DFT results

HSE06 gives trigonal InHgGaF6 in P312 a calculated smallest direct gap of 2.363 eV and a median energy of the optical transitions of 6.755 eV.
r2SCAN gives rhombohedral In4BP2As3 in R3m a volume of 24.5 Å³ per atom.
MACE-MPA-0 (machine-learned potential) gives orthorhombic ordered Ga0.4Al0.6P0.2As0.8 in Imm2 (remark: without LO-TO splitting) a highest zone-center phonon of 390 cm⁻¹.
HSE12s gives orthorhombic NbPd2 in Immm (at 6 GPa) a calculated band gap of 0.00 eV.
MACE-MPA-0 (machine-learned potential) gives monoclinic Ir6Pt in C2/m (remark: without LO-TO splitting) a highest zone-center phonon of 166 cm⁻¹.
SevenNet-0 (machine-learned potential) predicts that MgSiO3 post-perovskite in Cmcm has a volume of 8.4 Å³ per atom. Experimentally, MgSiO3 (Pbca) has a volume of 10.41 Å³/atom (diffraction).
MACE-MPA-0 (machine-learned potential) gives cubic Hf4NiPd7Al4 in P-43m (remark: without LO-TO splitting) a highest zone-center phonon of 263 cm⁻¹.
LDA+U predicts that MgZnO2 in P3m1 (+3% uniaxial strain along [11-20]) has an electron effective mass of 0.28 electron masses.
MACE-MPA-0 (machine-learned potential) predicts that orthorhombic Ba2LaAcO4Cl2 in Amm2 has a lowest optical phonon at the zone centre (negative if imaginary) of -46.98 cm⁻¹.
r2SCAN gives post-perovskite Fe2O3 (-1.6% biaxial strain in the (001) plane) a longest distance from Fe to its first shell of neighbours of 2.644 Å and a strain normal to the (001) plane of 2.329 %.
PBEsol predicts that Cd2Zn4SSe5 in Cm has a formation energy of -0.64 eV per atom.
rev-vdW-DF2 gives rhombohedral ScSb3Se6 in R3m (R3m order with 17% unlike pairs) a volume of 26.4 Å³ per atom.